Computed values

rev-vdW-DF2 gives trigonal TiSn2S2Se4 [P3m1, trigonal] a volume of 23.7 Å³ per atom.

PBE predicts that orthorhombic CsLaSeTe [Pmm2, orthorhombic] has a volume of 53.9 Å³ per atom.

PBE+D3(BJ) gives rhombohedral AuBiAsBr [R3m, rhombohedral] (+1.6% [1-100] uniaxial strain) a volume of 27.1 Å³ per atom.

PBEsol predicts that orthorhombic Ta2O5 [Pmm2, orthorhombic] (+3% biaxial strain parallel to (001)) has a volume of 12.9 Å³ per atom. In experiments on unstrained Ta2O5 (Pmmm), the volume is 12.73 Å³/atom (diffraction).

PBE predicts that AuCu9Ga2 [P3m1] (+0.8% biaxial strain in the (0001) plane) has a volume of 13.6 Å³ per atom.

rev-vdW-DF2 predicts that monoclinic Mo2Sn3S10 [C2/m, monoclinic] has a volume of 21.2 Å³ per atom.

LDA gives rhombohedral GePbCSn [R3m, rhombohedral] a volume of 22.3 Å³ per atom.

PBE predicts that cubic Fe7Ni [Im-3m, cubic] has a volume of 11.7 Å³ per atom.

PET-OMat-S (machine-learned potential) gives trigonal Pt2Al3 [P-3m1, trigonal] a volume of 16.3 Å³ per atom.

SevenNet-0 (machine-learned potential) predicts that antifluorite K2Se [Fm-3m] has a volume of 38.8 Å³ per atom. In the lab, K2Se (Fm-3m) shows a volume of 37.69 Å³/atom (diffraction).

PBEsol predicts that GaAlAsSb [I212121] has a volume of 25.7 Å³ per atom.

PBE predicts that monoclinic ordered Si0.5Ge0.5 [C2/m, monoclinic] (-1.5% biaxial strain parallel to (100)) has a volume of 21.6 Å³ per atom.